hexagonal molybdenum phosphide, +2% (11-20) biaxial strain by DFT-PBEsol => mean atomic volume 14.5 Å3/atom [measured: unstrained MoP (P-6m2): volume = 14.35 Å³/atom (diffraction)]
pyrite-type silicon dioxide by PET-OMat-S (machine-learned potential) => mean atomic volume 7.5 Å3/atom [measured: SiO2 (P3221): volume = 12.56 Å³/atom (diffraction)]
hexagonal Zn2Rh3Ba in P6/mmm, ε_biax = -3.6% in the (0001) plane, all other strains zero by r2SCAN+SOC => calculated energy gap 0.00 eV
monoclinic BiAg3Se4 in Pc by TM (remark: doubtful: it includes the strain energy of another functional's geometry) => energy relative to the ordered I-42m structure 18.81 meV per atom
tetragonal PbMoO4 (lead(II) molybdate) in I41/amd, in the unit cell of BaMoO4 by DFT (r2SCAN) => m_h* (harmonic average over directions) 0.874 m0
Sb2Se2Te in R-3m, +1% uniaxial strain along [11-20] by DFT (LDA) => mean atomic volume 27.2 Å3/atom [measured: unstrained Sb2Se2Te (R3m): volume = 28.79 Å³/atom (diffraction)]
rhombohedral GaNi2PtSc4 in R-3m by HSEsol => incompressibility 121 GPa
orthorhombic ordered EuMg0.5Zn0.5Al3 in C222, ε_biax = +3% in the (100) plane, all other strains zero by HISS => calculated energy gap 0.00 eV
ZnWO4 in P2/c, at 20 GPa by DSH => calculated direct gap E_g,dir 5.265 eV
orthorhombic TiSiGe in Amm2, -0.75% (010) biaxial strain by hybrid DFT (HSE06) => mean atomic volume 14.8 Å3/atom
cubic SnCu4Sr in F-43m by DFT-PBEsol => formation energy per atom -0.12 eV atom⁻¹
InGaAlSb3 in P3m1 by PET-MAD-S 1.6 (machine-learned potential) => incompressibility 47 GPa
monoclinic In9Mn3Y in C2/m by DFT-PBEsol => mean atomic volume 20.7 Å3/atom
UIrGa5 in P4/mmm, +1.5% uniaxial strain along [100], other dimensions held by SevenNet-0 (machine-learned potential) => E_strain 1.980 meV per atom, uniaxial stress (tension positive) 2.277 GPa
trigonal Al4Ga2N3P3 in P3m1 by r2SCAN+SOC => formation energy per atom -0.70 eV atom⁻¹
monoclinic IrBa3O6 in C2/m by MACE-MPA-0 (machine-learned potential) => lowest q = 0 optical phonon frequency ν_opt (minus sign if imaginary) 65.96 cm-1
rhombohedral Ni4Ti3Mg in R-3m by SevenNet-0 (machine-learned potential) => elastic stiffness coefficient c44 25.40 GPa, Poisson's ratio (Voigt–Reuss–Hill average) 0.413, v_L (polycrystal) 5.320 km s⁻¹, S-wave velocity of the polycrystalline material 2.047 km s⁻¹, Debye temperature from elastic constants 289.2 K
Ca5Ga2P4 in Cmce by PET-OMat-S (machine-learned potential) (remark: without LO-TO splitting) => top zone-centre optical mode 313 cm-1
TaNi2B4 in Immm by DFT-PBEsol => incompressibility 290 GPa
orthorhombic YPS in Pnma by DFT (r2SCAN) => mean atomic volume 19.7 Å3/atom
orthorhombic GaScO3 in Pmn21 by r2SCANh => calculated direct gap E_g,dir 4.485 eV
tetragonal HgCuAgGeS4 in I-4, uniaxially strained by -3% along [100] by hybrid DFT (HSE06) => mean atomic volume 21.5 Å3/atom
C6H5BrN2 in P-1 by r2SCAN+D4 => calculated direct gap E_g,dir 2.215 eV
tetragonal ordered InAs0.5SbP2.5 in I-4m2, in the unit cell of In2AsAl2P5 by DFT-PBEsol => mean distance to the closest neighbouring atom 2.423 Å, ⟨d_NN⟩ (Sb site, 4-fold coordination) 2.556 Å
rhombohedral CuAg3Br8 in R-3m, at a pressure of 1 GPa by DFT (LDA) => mean atomic volume 22.9 Å3/atom
monoclinic In2Pd2Au7 in C2/m by DFT-PBEsol => formation energy per atom -0.05 eV atom⁻¹
orthorhombic PdNi5Si3 in Amm2 by DFT (r2SCAN) => calculated energy gap 0.00 eV
orthorhombic N2O (dinitrogen monoxide) in Pnma, at a pressure of 8 GPa by HSE06+D3 => distance from oxygen to the furthest atom in its first coordination sphere 1.183 Å, relative volume variation -31.24 %
trigonal RhFeBaO6 in P312 by BLYP (remark: doubtful) => net magnetization 0.11 μ_B/atom
tetragonal AuCuBa4Sb2 in P4/mmm by rSCAN => formation energy per atom -0.87 eV atom⁻¹
WMoRuNi in Pmm2, -0.8% uniaxial strain along [010] by DFT-PBEsol => mean density of states in a window of roughly ±0.2 eV centred on E_F 0.937 states/eV per atom, average Fermi velocity 3.453 10⁵ m/s, E_strain 1.054 meV per atom, uniaxial stress (tension positive) -3.025 GPa
rhombohedral ordered Sn0.5Ge1.5Pb3 in R3m by DFT (r2SCAN) => formation energy per atom 0.24 eV atom⁻¹